First-principles data

Formula & Symmetry & System & Method & Remark & Result & observed \\
\hline
CuCl$_2$ & - & sheet & DFT (PBE) & - & average nearest-neighbor distance 2.282 angstrom; geometric thickness (center to center of the outermost atoms) 2.743 angstrom; shortest Cu nearest-neighbour distance 2.282 angstrom; distance from Cu to its farthest first-shell neighbor 2.282 angstrom & - \\
Pb$_2$SbNbO$_6$ & Amm2, orthorhombic & - & DFT (PBEsol) & - & formation energy per atom -1.77 eV per atom & - \\
rock-salt ZnO & - & - & DFT (PBE) & - & average electron effective mass 0.17 m0 & ZnO (wurtzite, P63mc): electron mass = 0.27 m_e \\
InGa$_7$P$_5$As$_3$ & Cm, monoclinic & ε_[010] = -1%, uniaxial & DFT (PBE) & - & average electron effective mass 0.06 m0 & - \\
CoTa2 & Fm-3m & on the lattice of CoCu2 & DFT (PBEsol) & - & lowest optical phonon frequency at Γ (imaginary shown as negative) 231.3 cm^-1 & - \\
Ga$_2$Se$_3$ & R$\bar{3}$m, rhombohedral & - & PBE+D3(BJ) & - & ρ$_{calc}$ 5.905 g/cm³; average nearest-neighbor distance 2.551 angstrom; lattice parameter along the a axis 3.730 angstrom; cell length c 26.35 angstrom; average Ga-site bond length (6 nearest neighbors) 2.636 angstrom & - \\
monoclinic ZrO$_2$ & - & +1.6% equibiaxial strain in (100) & HSE06@PBE & - & theoretical E$_g$ (direct) 5.629 eV & unstrained ZrO2 (monoclinic, P21/c): smallest direct gap = 5.3 eV (electron energy loss spectroscopy) \\
Ba$_2$TiZrO$_6$ & P4/mmm, tetragonal & ε_[100] = -1%, uniaxial & r2SCAN meta-GGA & doubtful & orientationally averaged effective hole mass (harmonic average) 1.315 m0 & - \\
ordered In$_{0.6}$Sc$_{0.4}$N & R$\bar{3}$m, rhombohedral & - & DFT (PBE) & - & ρ$_{calc}$ 6.737 g/cm³; average nearest-neighbor distance 2.301 angstrom; lattice parameter along the a axis 3.294 angstrom; average In-site bond length (6 nearest neighbors) 2.348 angstrom & - \\
BaCoFeAs$_2$ & I$\bar{4}$m2, tetragonal & -2% equibiaxial strain in (001) & MACE-MPA-0 (machine-learned potential) & - & energy difference ΔE with respect to the unstrained lattice 4.128 meV atom⁻¹; average in-plane stress (σ$_{xx}$ + σ$_{yy}$)/2 (tensile > 0) -1.763 GPa & - \\
stannite Cu$_2$ZnSnS$_4$ & - & - & PET-MAD-S 1.6 (machine-learned potential) & - & C44 41.52 GPa & - \\
Ge$_3$N$_4$ & I$\bar{4}$3d, cubic & - & PBE0 & - & theoretical E$_g$ (direct) 4.218 eV & - \\
ordered In$_{0.25}$Al$_{0.75}$N & P3m1, trigonal & at a pressure of 8 GPa & DFT (PBE) & - & average electron effective mass 0.29 m0 & - \\
AgLiTa$_2$O$_6$ & Cmmm, orthorhombic & at a pressure of 3 GPa & DFT (PBE) & - & theoretical E$_g$ (direct) 1.567 eV & - \\
Li$_2$AgBi & F$\bar{4}$3m, cubic & ε_[001] = +1%, uniaxial & r2SCAN meta-GGA & - & volume per atom 19.5 Å3/atom & unstrained Li2AgBi (F-43m): volume = 19.10 Å³/atom (diffraction) \\
MoTa$_2$ & P$\bar{3}$m1, trigonal & using the NbTa$_2$ cell parameters & PET-OMat-S (machine-learned potential) & without LO-TO splitting & highest optical phonon frequency at Γ 170 cm^-1 & - \\
Li$_3$FeN$_2$ & Ibam, orthorhombic & [001], [100] shear strain component = +5.4% & rSCAN & - & density of states N(E) averaged over approximately E$_F$ ± 0.4 eV 0.385 states/eV per atom; spin polarisation near the Fermi level 44.70 %; maximum site-projected spin moment 1.994 μ_B & - \\
GeSi2N4 & Cc & -2.4% uniaxial strain along [010], other dimensions held & DFT (PBE) & - & σ$_{uniaxial}$ (tensile > 0) -10.90 GPa & - \\
wurtzite SiC & - & wurtzite starting geometry & BLYP & doubtful: it includes the strain energy of another functional's geometry & relative total energy (R3m phase taken as zero) 4.45 meV atom⁻¹ & - \\
Li$_2$FeO$_3$ & Cmc2$_1$, orthorhombic & -1% equibiaxial strain in (100) & PET-OMat-S (machine-learned potential) & - & volume per atom 11.0 Å3/atom & - \\
WSiC2 & P3m1 & +4.5% shear strain between [11-20] and [1-100] & DFT (PBEsol) & - & density of states N(E) averaged over approximately E$_F$ ± 0.2 eV 0.380 states/eV per atom; energy difference ΔE with respect to the unstrained lattice 8.250 meV atom⁻¹; τ 5.280 GPa & - \\
AuAgTe4 & P2/c & +1.5% uniaxial strain along [010] & r2SCAN meta-GGA & - & volume per atom 29.7 Å3/atom & unstrained AuAgTe4 (P2/c): volume = 27.81 Å³/atom (diffraction) \\
Au$_3$AgIn & P3m1, trigonal & +1% equibiaxial strain in (0001) & DFT-LDA & - & lattice parameter along the a axis 4.521 angstrom; cell length c 5.506 angstrom; ρ$_{calc}$ 13.87 g/cm³; average nearest-neighbor distance 2.700 angstrom; shortest Au nearest-neighbour distance 2.670 angstrom; distance from Au to its farthest first-shell neighbor 3.171 angstrom & - \\
WSeTe & - & sheet, +2% in-plane biaxial strain & Stillinger-Weber (force field) & - & energy difference ΔE with respect to the unstrained lattice 10.24 meV atom⁻¹; average in-plane stress σ$_{2D}$ (+ tensile, − compressive) 2.337 N/m & - \\